First-principles data

Calculations on HgNa2Se2 in I4/mmm (-0.8% equibiaxial strain in (001)) with DFT-LDA yield a calculated minimum direct energy gap of 1.220 eV.

Calculations on K4SiCN4 in C2/m with DFT-LDA yield a calculated minimum direct energy gap of 1.166 eV.

With r2SCAN meta-GGA, we obtain for zinc-blende SiGe (+3% shear, axes [001] and [110]) a calculated minimum direct energy gap of 1.856 eV.

Calculations on Zn3Hg2Cd3S8 in P3m1 (external pressure of 4.5 GPa) with HSE06 hybrid DFT yield a calculated minimum direct energy gap of 1.706 eV.

Calculations on AgBa2Sb in Fm-3m (in the unit cell of Ca2AgSb) with HSE06 hybrid DFT yield a calculated minimum direct energy gap of 0.538 eV.

With HISS, we obtain for GaAlCuS3Br in Cm a calculated minimum direct energy gap of 3.076 eV.

With HISS+SOC, we obtain for PbZrMgO5 in P-1 a calculated minimum direct energy gap of 3.984 eV.

Calculations on MgZnO2 in R3m (+2% biaxial strain in the (0001) plane, other dimensions held) with HSE06@PBE yield a calculated minimum direct energy gap of 3.329 eV. When MgZnO2 (alloy, P63mc) is measured, the band gap is 4.5 eV (film).

Calculations on SnSe2 (tin diselenide) in R-3m with TPSSh yield a calculated minimum direct energy gap of 1.165 eV. As measured, SnSe2 (phase not stated) has a smallest direct gap of 1.97 eV (single crystal, 77 K, allowed direct transitions, n-type, optical absorption).

With HSE06 hybrid DFT, we obtain for ZrBaAs2O8 in C2/m a calculated minimum direct energy gap of 5.743 eV.

Calculations on CuSr2LiO4 in P4/mmm with HSE06 hybrid DFT yield a calculated minimum direct energy gap of 2.305 eV.

Calculations on AsSe2 in C2/m with DD-PBE0 yield a calculated minimum direct energy gap of 1.321 eV.

With HSE06 hybrid DFT, we obtain for half-Heusler RhScTe a calculated minimum direct energy gap of 0.999 eV.

Calculations on Al4BNP4 in R3m with HISS yield a calculated minimum direct energy gap of 1.756 eV and a directionally averaged hole effective mass (harmonic mean) of 0.425 m_e.

With optPBE-vdW, we obtain for ZnCdS2 in P-4m2 a calculated minimum direct energy gap of 1.309 eV.

Calculations on Zn3MgO4 in I-42m with evGW@r2SCAN yield a calculated minimum direct energy gap of 4.155 eV. In experiments on Zn3MgO4 (alloy, P63mc), the band gap is 3.83 eV (film, optical absorption).

Calculations on CsAuF6 in R-3m (-0.5% biaxial strain in the (0001) plane) with PBE0-1/3+SOC yield a calculated minimum direct energy gap of 6.485 eV, an elastic strain energy of 0.083 meV per atom and a mean in-plane stress σ∥ (positive = tensile) of -0.138 GPa.

Calculations on Mg3Hg2ZnTe6 in P3m1 with DSH yield a calculated minimum direct energy gap of 1.344 eV.

With HLE16, we obtain for GaIn3Se2S2 in Cm (external pressure of 6 GPa) a calculated minimum direct energy gap of 1.199 eV.

With GGA-PBEsol, we obtain for ZrMgNa2Se4 in P2/m (+1% equibiaxial strain in (010)) a calculated minimum direct energy gap of 0.587 eV.

With HSE06+D3, we obtain for PtN2O2 in R-3m a calculated minimum direct energy gap of 4.013 eV.

Calculations on AuBGeO4 in I-4 with r2SCAN0 yield a calculated minimum direct energy gap of 3.504 eV.

Calculations on RbHI2 in I4/mcm (on the lattice of CsHI2) with sX-LDA yield a calculated minimum direct energy gap of 4.186 eV.

With PBE0-1/3, we obtain for Al2InB2As5 in R3m a calculated minimum direct energy gap of 1.438 eV.

With PBE0-1/3, we obtain for wurtzite GaAs in P63mc a calculated minimum direct energy gap of 2.538 eV. In experiments on GaAs (sphalerite, F-43m), the band gap is 1.43 eV (at Γ).

With WC, we obtain for KYS2 in R-3m (-1% biaxial strain in the (11-20) plane) a calculated minimum direct energy gap of 2.895 eV.

With HISS, we obtain for Sc2Ga2AlAs5 in I-4m2 a calculated minimum direct energy gap of 1.871 eV and a directionally averaged hole effective mass (harmonic mean) of 0.567 m_e.

With GW (G0W0@r2SCAN), we obtain for GaAg2BS4 in I-4 a calculated minimum direct energy gap of 2.949 eV.

Calculations on Hf2CaSrN4 in P4mm (-0.8% equibiaxial strain in (001)) with r2SCAN meta-GGA yield a calculated minimum direct energy gap of 2.125 eV.

Calculations on anti-La2O3-type Mg3Sb2 (+1.5% [0001] uniaxial strain, lateral dimensions fixed) with PBE0 yield a calculated minimum direct energy gap of 2.349 eV.

Calculations on Mg2SeTe in I-42d (external pressure of 3 GPa) with HSE06 hybrid DFT yield a calculated minimum direct energy gap of 3.507 eV.

With r2SCAN+SOC, we obtain for Ga4PSb3 in Cm (under biaxial strain of -2.4% in the (001) plane, other dimensions fixed) (remark: doubtful: the gap is so narrow that the bands may be crossed or inverted) a calculated minimum direct energy gap of 0.024 eV.